Simulation summary

β-tin selenide, Li substitutional on Sn
functional: HSE06 hybrid DFT
remark: By its imaginary polar vibration the perfect crystal would distort at 0 K, and these numbers are for the undistorted form
(0/−1) level relative to the valence band maximum: 0.00 eV
(0/−1) level's depth below the conduction band minimum: 0.48 eV

Cd₀.₆₃₆Zn₀.₃₆₄S (F4̄3m, #216), substitutionally disordered alloy
functional: r2SCAN meta-GGA
mixing enthalpy: 14.5 meV atom⁻¹
ΔH_mix/[x(1 − x)]: 0.126 eV per shared site
volumetric mass density: 4.58 g/cm3
relative volume deviation from Vegard's law: -0.3 %

magnesium germanium nitride (Cm, #8), Sb substitutional on Ge, Wyckoff position 2a (0.5, 0, 0.51)
functional: r2SCAN with HSE06 band edges
remark: further charges may be stable
unpaired electron count at charge +1: 0.00
unpaired electron count at charge 0: 1

K3NdV2O8 (P21/m), (10-1) surface, ending in KO3 over KV
functional: r2SCAN meta-GGA
outward relaxation of surface K atoms relative to the slab center: 0.08 angstrom
outward relaxation of surface O atoms relative to the slab center: -0.09 angstrom

Cd2ZnO3 (Imm2)
functional: r2SCAN with HSE06 band edges
p-type doping limit above the VBM: 0.26 eV
n-type Fermi-level limit below the conduction band edge: -2.49 eV

post-perovskite MgGeO3 (Cmcm), Cr on Mg's site
functional: r2SCAN with HSE06 band edges
remark: further charges may be stable
free-to-bound emission linewidth at 300 K (electron capture in charge state +2): 0.81 eV

C₆H₅O₇PSSn₂ (P1̄, #2)
functional: r2SCAN+rVV10
average volume per atom: 12.4 Å³/atom
experiment: volume = 12.98 Å³/atom (293 K, diffraction)

Ca₅In₂N₄ (Cmce, #64), (010) slab, terminated by half a layer of Ca, with InN beneath
functional: r2SCAN meta-GGA
work function Φ: 3.13 eV

Pd₈In₂Se (P4/mmm, #123), (101) slab, terminated by half a layer of Pd, with Pd and Pd beneath
functional: r2SCAN meta-GGA
work function Φ: 4.45 eV

Ca(OH)Cl (P63mc), interstitial Cl, in the growth that favours it most
functional: r2SCAN with HSE06 band edges
defect formation energy at the valence band maximum (q = +1): 1.12 eV
defect formation energy at the valence band maximum (q = 0): 2.96 eV
defect formation energy at the valence band maximum (q = -1): 5.17 eV

monoclinic hafnium oxide, C substitutional on O adjacent to a C substitutional on O
functional: HSE06 hybrid DFT
remark: a level of C_O–C_O may be missing
(+2/+1) level relative to the valence band maximum: 3.54 eV
(+2/+1) level's depth below the conduction band minimum: 2.15 eV
(+1/0) level relative to the valence band maximum: 3.66 eV
(+1/0) level's depth below the conduction band minimum: 2.02 eV
(0/−1) level relative to the valence band maximum: 4.13 eV
(0/−1) level's depth below the conduction band minimum: 1.56 eV

YTi0.625V0.375O3 (Pnma), random alloy
functional: r2SCAN+U
average volume per atom: 11.5 Å³/atom